Simulation summary

CoNi3Cu in R3m by DFT-HSE06 → calculated energy band gap 0.00 eV
triclinic C30H38S12 in P-1 by DFT-HSE06 → calculated energy band gap 2.35 eV
triclinic PbTh(PO4)2 in P-1 by DFT-HSE06 → calculated energy band gap 6.09 eV
tetragonal RbBaUO4 in I4mm by DFT-HSE06 → calculated energy band gap 3.65 eV
trigonal RaRhIrO6 in P312 by DFT-HSE06 → calculated energy band gap 0.26 eV
rhombohedral LiSrB9O15 in R3c by DFT-HSE06 → calculated energy band gap 7.46 eV
rhombohedral Li3CeS3 in R-3 by DFT-HSE06 → calculated energy band gap 3.44 eV
K2EuNb5O15 in Pbam by DFT-HSE06 → calculated energy band gap 2.55 eV
monoclinic TlSbO2 in C2/c by DFT-HSE06 → calculated energy band gap 1.79 eV
SrC8 in Fddd by DFT-HSE06 → calculated energy band gap 0.00 eV
monoclinic Ba3Pd4Zn7 in C2/m by DFT-r2SCAN → calculated energy band gap 0.00 eV
orthorhombic Ba3SiO in Imma by GW (G0W0 from HSE06) → calculated energy band gap 0.52 eV; vs lab value: Ba3SiO (orthorhombic inverse perovskite, Pnma): band gap = 0.62 eV (ceramic, 300 K, diffuse reflectance)
monoclinic TiTa2Te4 in C2/m by DFT-HSE06 → calculated energy band gap 0.00 eV
tetragonal FeCo2Ni in I-4m2 by DFT-HSE06 → calculated energy band gap 0.00 eV
tetragonal YNiRuSi2 in I-4m2 by DFT-r2SCAN → calculated energy band gap 0.00 eV
Hf3NbGa2 in Cmmm by DFT-r2SCAN → calculated energy band gap 0.00 eV
orthorhombic Sr6GaSi2 in Immm by DFT-r2SCAN → calculated energy band gap 0.00 eV
Sr5Si3H in I4/mcm by DFT-r2SCAN → calculated energy band gap 0.00 eV
triclinic C16H9F4IN4O in P-1 by r²SCAN+rVV10 → calculated energy band gap 1.44 eV
orthorhombic Sc2CoNiGa in Imm2 by DFT-r2SCAN → calculated energy band gap 0.00 eV
LaCuOTe in P4/nmm by GW (G0W0 from r²SCAN) → calculated energy band gap 2.43 eV; vs lab value: band gap = 2.31 eV (P4/nmm, 298 K, bulk)
orthorhombic Ba5Mn5O14 in Ama2 by DFT-HSE06 → calculated energy band gap 2.88 eV
monoclinic Ag3TcI2Cl6 in C2/m by DFT-HSE06 → calculated energy band gap 0.00 eV
triclinic C10H10BiBr5N2 in P-1 by r²SCAN+rVV10 → calculated energy band gap 1.66 eV
Li2TlCoO4 in I-42m by DFT-HSE06 → calculated energy band gap 1.91 eV
Ta3CoAl2C in Fd-3m by DFT-r2SCAN → calculated energy band gap 0.00 eV
rhombohedral CaBi2PdO6 in R3 by DFT-HSE06 → calculated energy band gap 2.33 eV
Ba2La2CoW2O12 in R-3m by DFT-HSE06 → calculated energy band gap 3.12 eV
tetragonal ScHfZrCu in P4mm by DFT-r2SCAN → calculated energy band gap 0.00 eV
triclinic BaAgPb2F8 in P-1 by DFT-r2SCAN → calculated energy band gap 1.19 eV
triclinic Sr2ScMoO6 in P-1 by DFT-HSE06 → calculated energy band gap 1.30 eV
monoclinic Ta2O5 in Cm by DFT-HSE06 → calculated energy band gap 4.67 eV; vs lab value: Ta2O5 (phase not stated): band gap = 3.9 eV